Crystal  Space group  System  experiment  Functional  V/N [Å³/atom]
Bi3O4Cl  P4/mmm  -  Bi3O4Cl (C2/c): volume 18.66 Å³/atom (293 K, diffraction)  r²SCAN  17.5
Ba4PbTe5  I4/mmm  -  -  rev-vdW-DF2  42.1
MgZnCd2Te4  Cm  under biaxial strain of +3% in the (010) plane  -  PBEsol  33.4
chalcopyrite ZnGeP2  -  -  volume 20.05 Å³/atom (diffraction)  PET-MAD-S 1.6 (machine-learned potential)  20.0
VPt  P4/mmm  under biaxial strain of +1% in the (001) plane  unstrained VPt (P4/mmm): volume 14.08 Å³/atom (diffraction)  PBEsol  14.0
V3Cu2  I4/mmm  at a pressure of 6 GPa  -  AM05  12.0
Hf2ZrRh  P4/mmm  +1.6% uniaxial deformation along [110]  -  PET-MAD-S 1.6 (machine-learned potential)  20.0
α-SnSe  -  -1.6% uniaxial deformation along [100]  unstrained SnSe (Fm-3m): volume 27.27 Å³/atom (diffraction)  r2SCAN+rVV10  27.1
Cs3RbS2  P-4m2  -  -  r²SCAN  43.8
GeSi3  P3m1  at 4 GPa  -  LDA  19.6
Zr6BSi2  P-62m  -  -  r2SCAN+rVV10  18.6
Cu4Hg2SiGeS8  Pm  -  -  LDA  18.6
Ag4Hg2Si2Te5Se3  P1  -  -  PBEsol  28.2
Al2CTe  P-4m2  -  -  r²SCAN  18.8
MgYZn2Hg  I-4m2  -  -  vdW-DF-C09  19.5
KCl2  C2/m  -  -  PBEsol  31.3